According to derived from a Pourbaix diagram (r2SCAN, with tabulated energies of ions and oxides), Cd2Mn3O8 [C2/m] (pH: 14) has a maximum Pourbaix decomposition energy per Mn atom at pH 14 from 0.6 to 1.5 V of 0.37 eV.